Experiment gives Mg(OH)2 (P-3m1) a bulk modulus of 46 GPa (Brillouin scattering). When brucite Mg(OH)2 (P-3m1) is calculated with BLYP, the incompressibility is 29 GPa.

In experiments on MnF2 (P42/mnm), the bulk modulus is 86 GPa. We ran optB86b-vdW on rutile manganous fluoride (P4_2/mnm) and found that its incompressibility is 91 GPa.